DFT results

compound  space group  system  measured  functional  remark  result
rock-salt mercuric telluride  -  -  HgTe (F-43m): volume 33.50 Å³/atom (diffraction)  PET-MAD-S 1.6 (machine-learned potential)  -  mean atomic volume 28.4 Å³/atom
B1 aluminum antimonide  -  -  AlSb (F-43m): volume 28.86 Å³/atom (diffraction)  DFT-PBEsol  -  mean atomic volume 23.0 Å³/atom
α-molybdenum monoboride  -  -2.4% (110) biaxial strain  unstrained MoB (I41/amd): volume 10.23 Å³/atom (diffraction)  DFT (LDA)  -  mean atomic volume 9.7 Å³/atom
MnPt3  Pm-3m  on the lattice of MnNi3  -  TPSS  doubtful  average Fermi velocity 4.555 10⁵ m/s
Rb₃NbO₈  I4̄2m  -1% (100) biaxial strain  -  revTPSS  -  electron band mass 2.23 m₀
CaPd₅  P6/mmm  +1.6% biaxial strain parallel to (0001), zero out-of-plane strain  -  DFT-PBEsol  -  mean density of states in a window of roughly ±0.2 eV centred on E_F 0.880 states/eV per atom; strain energy per atom 7.890 meV/atom; average in-plane stress (tensile positive) 4.312 GPa
ordered Sn₀.₁Si₀.₄Ge₀.₅  I4̄  under uniaxial strain of +1.6% in the [001] direction  -  DFT-r2SCAN  -  mean strain normal to the load axis -0.412 %
Ge2O3  P21/c  -  -  DFT-r2SCAN  -  calculated bandgap 2.21 eV
ordered Hf₀.₅Zr₀.₅N  C2/m  -  -  DFT-PBEsol  -  a 10.60 angstrom; b lattice parameter 3.193 angstrom; c-axis length 5.553 angstrom; calculated density 10.69 g/cm^3; ⟨d_NN⟩ 2.244 angstrom; cell angle beta (conventional cell) 100.1 deg
TaSiCSn  R3m  -  -  vdW-DF-C09  doubtful: it includes the strain energy of another functional's geometry  formation energy per atom 0.41 eV/atom
Cd₃Se₂Te  Cmc2₁  under uniaxial strain of -2.4% in the [100] direction  -  DFT-r2SCAN  -  lowest Γ-point phonon frequency excluding acoustic modes (imaginary reported as negative) 30.84 cm-1
α-tin  Fd3̄m  at p = 3 GPa  Sn (Fd-3m) at ambient pressure: C11 69 GPa (inelastic neutron scattering), C44 36.2 GPa (inelastic neutron scattering); Sn (I41/amd) at ambient pressure: shear modulus 20 GPa, Poisson's ratio 0.36; Sn (diamond, Fd-3m) at ambient pressure: C12 29 GPa; Sn (β (tetragonal), I41/amd) at ambient pressure: Young's modulus 44 GPa  GFN1-xTB (tight binding)  -  arithmetic mean of the Voigt and Reuss shear moduli 14.55 GPa; VRH-averaged elastic modulus E 40.85 GPa; C11 85.04 GPa; C12 63.90 GPa; C44 18.02 GPa; Poisson's ratio (Hill) 0.404
NbMo  Cmmm  -1% (001) biaxial strain  -  DFT (LDA)  -  mean density of states in a window of roughly ±0.2 eV centred on E_F 0.576 states/eV per atom; average Fermi velocity 8.281 10⁵ m/s; strain energy per atom 3.962 meV/atom; average in-plane stress (tensile positive) -3.690 GPa
ordered Y₃Sc₀.₅In₀.₅N₄  P2/m  -  -  PET-OMat-S (machine-learned potential)  -  mean atomic volume 14.1 Å³/atom
Bi2FeAlO6  Pmm2  -  -  vdW-DF-C09  not the ground state; doubtful: it includes the strain energy of another functional's geometry  formation energy per atom -1.82 eV/atom
baddeleyite-type hafnium dioxide  -  -  -  DFT-r2SCAN  -  shortest Hf–neighbor distance in the first coordination shell 2.033 angstrom; maximum first-shell bond length around hafnium 2.237 angstrom
LaZn₃Si₂  P6/mmm  -  -  PET-MAD-S 1.6 (machine-learned potential)  -  formation energy per atom -0.21 eV/atom
ordered Ga₀.₇₅Al₀.₂₅N  Amm2  at p = 1.5 GPa  -  DFT-PBEsol  -  mean atomic volume 11.1 Å³/atom
Sr2TiNbO6  P4/mmm  -  -  MACE-MPA-0 (machine-learned potential)  -  arithmetic mean of the Voigt and Reuss shear moduli 90.18 GPa; VRH-averaged elastic modulus E 230.5 GPa; C11 331.1 GPa; C12 92.76 GPa; C13 97.53 GPa; C33 318.7 GPa
EuCo₂Si₂  I4/mmm  -1% (001) biaxial strain  -  MACE-MPA-0 (machine-learned potential)  -  mean atomic volume 15.5 Å³/atom
ordered Hg₀.₅Zn₀.₅Te  P4̄m2  -  -  MACE-MPA-0 (machine-learned potential)  -  lowest Γ-point phonon frequency excluding acoustic modes (imaginary reported as negative) 32.32 cm-1
Ru₂GaP  P2₁  uniaxial ε_[001] = -3%, ε_⊥ = 0  -  r2SCANh  doubtful: the step to a band edge, which was taken from another method's bands, may not hold here  calculated lowest direct band-gap energy E_dir 0.610 eV
ordered PbZr₀.₅Hf₀.₅O₃  P4/mmm  -  -  DFT-PBEsol  -  calculated lowest direct band-gap energy E_dir 2.238 eV
InGa₂As₃  Imm2  at p = 0.5 GPa  -  GFN1-xTB (tight binding)  -  mean atomic volume 24.2 Å³/atom